We ran PBE+D3(BJ) on AlB3N3P (No. 25) and found that its average volume per atom is 13.6 A^3/atom.
When rocksalt lanthanum monoarsenide ((110) plane strained biaxially by -0.5%) is calculated with PET-MAD-S 1.6 (machine-learned potential), the average volume per atom is 28.9 A^3/atom. As measured, unstrained LaAs (Fm-3m) has a volume of 28.72 Å³/atom (diffraction).
When TaSiC2 (No. 160) is calculated with PBE, the average volume per atom is 12.5 A^3/atom.
When willemite-II Si3N4 (I-43d) (+1% uniaxial strain along [111]) is calculated with LDA, the average volume per atom is 9.5 A^3/atom. In experiments on unstrained Si3N4 (P63/m), the volume is 10.40 Å³/atom (295 K, diffraction).
We ran PBEsol on PbHgSeTe (No. 160) and found that its average volume per atom is 27.7 A^3/atom.
When ordered Sc0.5Ga0.5N (No. 156) ((11-20) plane strained biaxially by +3%) is calculated with MACE-MPA-0 (machine-learned potential), the average volume per atom is 13.6 A^3/atom.
When InGaO3 (No. 161) is calculated with LDA, the average volume per atom is 10.9 A^3/atom. When InGaO3 (P63/mmc) is measured, the volume is 11.42 Å³/atom (diffraction).
When Pb2LaVO6 (No. 25) is calculated with PBE, the average volume per atom is 17.6 A^3/atom.
We ran PET-OMat-S (machine-learned potential) on VZr3N4 (Cmmm) and found that its average volume per atom is 11.4 A^3/atom.
We ran PBEsol on YSc4GaN6 (P4mm) (-1% uniaxial strain along [001]) and found that its average volume per atom is 11.5 A^3/atom.
When rocksalt strontium monotelluride is calculated with PBEsol, the average volume per atom is 36.2 A^3/atom.
We ran r2SCAN on NiRu (No. 166) and found that its average volume per atom is 12.2 A^3/atom.
When MgGeN2 (P3m1) (-0.5% biaxial strain in the (0001) plane) is calculated with PBEsol, the average volume per atom is 11.9 A^3/atom.
When wurtzite CdO (P63mc) is calculated with PBEsol, the average volume per atom is 16.3 A^3/atom. When CdO (Fm-3m) is measured, the volume is 12.94 Å³/atom (diffraction).
When ZrVF6 (No. 139) is calculated with MACE-MPA-0 (machine-learned potential), the average volume per atom is 17.7 A^3/atom. In experiments on ZrVF6 (Fm-3m), the volume is 16.74 Å³/atom (diffraction).
When Sr2Ni3O5 (No. 71) is calculated with PBE+U, the average volume per atom is 12.6 A^3/atom.
When Sb3As (No. 166) ((0001) plane strained biaxially by +3%) is calculated with PBE, the average volume per atom is 30.5 A^3/atom.
We ran PBE+D3(BJ) on ordered W0.5Mo0.5SSe (No. 187) ((0001) plane strained biaxially by -3%) and found that its average volume per atom is 17.6 A^3/atom.
When ScTaO4 (scandium orthotantalate) (No. 4) (+0.5% strain applied along the [100] axis) is calculated with PET-MAD-S 1.6 (machine-learned potential), the average volume per atom is 10.9 A^3/atom.
When Pb3SnTe4 (P4/mmm) (-2.4% biaxial strain in the (001) plane) is calculated with GFN1-xTB (tight binding), the average volume per atom is 27.4 A^3/atom.
We ran GFN1-xTB (tight binding) on ordered Si2.5Ge0.5C2 (No. 8) and found that its average volume per atom is 13.3 A^3/atom.
When Ru2Rh (No. 15) is calculated with r2SCAN, the average volume per atom is 13.6 A^3/atom.
When PbSn4Se5 (I4/mmm) (+2.4% biaxial strain in the (001) plane) is calculated with PBEsol, the average volume per atom is 27.9 A^3/atom.
When CoNiSi4 (No. 166) ((0001) plane strained biaxially by -2%) is calculated with GFN1-xTB (tight binding), the average volume per atom is 14.0 A^3/atom.
We ran PBE on Mn2FeNi (No. 10) ((001) plane strained biaxially by -1.6%) (remark: doubtful) and found that its average volume per atom is 11.0 A^3/atom.
We ran GFN1-xTB (tight binding) on ordered Mg0.5Cd0.5Ga2O4 (No. 216) ((001) plane strained biaxially by -2%) and found that its average volume per atom is 11.4 A^3/atom.
We ran PBE on FeNi2 (Cmmm) and found that its average volume per atom is 11.2 A^3/atom.
We ran PBEsol on Na3Ag2 (No. 123) (at 4 GPa) and found that its average volume per atom is 20.5 A^3/atom.
We ran PBEsol on Mg2CdZn3O6 (Pmmm) (+1.6% biaxial strain in the (001) plane) and found that its average volume per atom is 10.5 A^3/atom.
When GaAl2 (No. 139) (-1.6% strain applied along the [100] axis) is calculated with PET-OMat-S (machine-learned potential), the average volume per atom is 17.0 A^3/atom.
We ran PET-OMat-S+D3(BJ) (machine-learned potential) on HfZr2GeO8 (No. 38) (at 3 GPa) and found that its average volume per atom is 10.9 A^3/atom.
We ran r2SCAN on Ni2GaAs (Pmn21) and found that its average volume per atom is 13.4 A^3/atom.